Calculated properties

Crystal & Space group & System & Theory & Remark & Computed direct band gap [eV] & measured \\
\hline
monoclinic LaTaN2O(010) surface & P21/m, monoclinic & thickness t = 7.8 Å & HSE06 & - & 3.748 & bulk LaTaN2O (alloy, Imma): band gap = 2.0 eV (optical measurement) \\
orthorhombic C2N2H5Cl & Cmc21, orthorhombic & two-dimensional crystal, N = 3 layers & HISS & - & 5.628 & - \\
monoclinic potassium mercury telluride (K2HgTe2) & C2/m, monoclinic & (010) slab, thickness t = 10.6 Å & r2SCAN & - & 2.095 & - \\
weissbergite (TlSbS2) & P-1 & - & r2SCAN+SOC & - & 1.781 & smallest direct gap = 1.69 eV (300 K, reflectivity) \\
NaN3 & R-3m & - & LDA & - & 4.481 & - \\
orthorhombic MoSSe & Pnnm, orthorhombic & two-dimensional crystal, N = 2 layers & HSE06+D3 & - & 2.127 & - \\
LaAlWO6 & P312 & (11-20) surface, 7.6 Å film & HISS+SOC & - & 4.995 & - \\
cubic chromium manganese silicide (CrMn2Si) & Fm-3m, cubic & - & HISS & doubtful & 0.561 & - \\
orthorhombic beryllium cadmium selenide (BeCdSe2) & Pmn21, orthorhombic & (100) slab, thickness t = 7.8 Å & mTASK & - & 3.733 & - \\
hexagonal LiBC(11-20) surface & P63/mmc, hexagonal & thickness t = 8.2 Å & revTPSS & - & 1.281 & - \\
KBaBi & P63/mmc & (11-20) surface, 12.1 Å film & HSE06 & - & 0.314 & - \\
double perovskite Sr2ScSbO6(010) surface & P21/c, monoclinic & thickness t = 8.5 Å & HSE12s & - & 4.071 & - \\
Cs3Au2Br & P4/mmm & (101) surface, 8.0 Å film & MS1 & - & 1.518 & - \\
BaGaAlTe4 & - & (100) film, about 8 Å thick (on the ordered crystal's own axes) & HSE06 & - & 2.351 & - \\
monoclinic Hf2Sn3S9Se & Cm, monoclinic & - & HSEsol & - & 1.855 & - \\
BaCuTeO6 & P312 & (11-20) surface, 10.3 Å film & r2SCAN & doubtful: the gap is so narrow that the bands may be crossed or inverted & 0.043 & - \\
orthorhombic BiF2Cl(001) surface & Cmcm, orthorhombic & thickness t = 10.8 Å & HSEsol & - & 4.541 & - \\
monoclinic In5NP3As(010) surface & Cm, monoclinic & thickness t = 8.1 Å & PBEsol & - & 1.048 & - \\
IrSbS & Pca21 & (010) surface, 6.0 Å film & r2SCAN & - & 0.416 & - \\
RbSnCl3 & P21/m & - & OFR2 & - & 3.072 & - \\
scheelite LiLuF4 & - & - & HSE06 & - & 10.02 & band gap = 10.4 eV (scheelite, single crystal) \\
hexagonal CaHSBr & P63mc, hexagonal & - & HSE06 & - & 5.358 & - \\
monoclinic Pb3S2Se(100) surface & P21/m, monoclinic & thickness t = 14.6 Å & HSE12s & - & 1.162 & - \\
MgZn2S2Se & Imm2 & (100) surface, 11.7 Å film & HSEsol & - & 3.281 & - \\
monoclinic Ga6P5Sb(010) surface & Cm, monoclinic & thickness t = 17.6 Å & mBEEF & - & 1.123 & - \\
Ba2Cu2O3 & C2/m & (100) surface, 19.4 Å film & r2SCAN & - & 2.249 & - \\
orthorhombic PbSn2S2Se(110) surface & Cmc21, orthorhombic & thickness t = 17.0 Å & rev-vdW-DF2 & doubtful: the cells may differ in a second way, such as a distortion that only some of them made, so their differences needn't come from the stated change & 1.183 & - \\
monoclinic Mg6SSe5(010) surface & C2/m, monoclinic & thickness t = 5.7 Å & HSEsol & - & 1.025 & - \\
BaWN3 & C2/m & - & HSE06 & - & 2.197 & - \\
monoclinic calcium bismuth oxide (CaBiO3) & P21/c, monoclinic & - & HISS & - & 2.879 & - \\
tetragonal Cu2CdSiS4(100) surface & I-42m, tetragonal & thickness t = 10.8 Å & HISS & - & 2.660 & bulk Cu2CdSiS4 (orthorhombic, Pmn21): band gap = 2.45 eV \\
triclinic NbSeSI2 & P-1, triclinic & - & LDA & - & 1.326 & - \\